| Formula | Space group | System | Functional | Volume [Å³/atom] | expt. |
|---|---|---|---|---|---|
| Ti | P6/mmm | -1.2% uniaxial strain along [1-100] | r2SCAN | 16.9 | unstrained Ti (P63/mmc): volume = 17.64 Å³/atom (diffraction) |